Calculated properties

compound; symmetry; system; measured; functional; V/N [A^3/atom]
Sc3Ni2Hg; P4/mmm; -; -; HSEsol; 17
trigonal Al₂In₂STe₃; P3m1; +2% isotropic strain within the (0001) plane; -; rev-vdW-DF2; 32
orthorhombic Ag₂Cu₂EuGe₄Na; C222; -; -; r²SCAN; 19
NbW4Mo5; P4/mmm; -; -; r²SCAN; 16
body-centered cubic Ta; -; -; volume = 18.06 Å³/atom (diffraction); rMS-RPBEl; 18
Rb2CuPo2; Ibam; +0.5% biaxial strain in the (001) plane; -; PBEsol; 39
4H-S₂Sn; P6₃mc; at 6 gigapascals; -; MACE-MPA-0+D3(BJ) (machine-learned potential); 20
monoclinic La₅Sn₄; C2/m; -; La5Sn4 (Pnma): volume = 32.83 Å³/atom (diffraction); PBEsol; 31